r2SCAN gives Mg4MnTaN6 in Fdd2 a bulk modulus of 188 GPa. r2SCAN gives the (110) surface of LiRhZnGe in F-43m (remark: on (110), nearest to Rh) an activation barrier Ea for dissociative adsorption of H2(g) calculated with the r2SCAN functional of 0.18 eV. r2SCAN predicts that LiZr3Pd2N in P4/mmm has a cell volume per atom of 16.0 Å^3/atom. r2SCAN gives HfNbO3N in P21 a bulk modulus of 224 GPa. r2SCAN gives YHfGe in P4/nmm (remark: the magnetic order is undecided) a site magnetic moment (max.) of 0.11 Bohr magnetons, a magnetization of 0.01 T, a magnitude of the spin polarisation of the Fermi-level density of states of 21 % and an energy of the lowest non-ferromagnetic order relative to the ferromagnetic state of 0.0 meV per magnetic atom. r2SCAN predicts that La3Ni8P8 in P4/mmm has a cell volume per atom of 16.1 Å^3/atom. PBEsol predicts that the (0001) facet of Ta6Nb3Hg3N4 in P-31m has a surface energy γ of 0.83 J/m². r²SCAN+rVV10 gives CsTi3Bi3 in C2/m (remark: the magnetic order is undecided) a net magnetization of 0.00 Bohr magnetons per atom. r²SCAN+rVV10 predicts that Cs2SrSb4O12 in R-3 has a formation energy from the elements of -1.94 eV atom⁻¹. r²SCAN+rVV10 predicts that the (11-23) facet of Cs6SnO in R3m has a surface energy γ of 0.18 J/m². PBEsol gives cubic double perovskite Ba2YNbO6 a shear modulus μ of 82 GPa and a Young modulus of 207 GPa. In experiments on it, the Young's modulus is 217 GPa (nanoindentation). r2SCAN predicts that the (110) facet of FeSi-type RuGe has a surface energy γ of 1.81 J/m².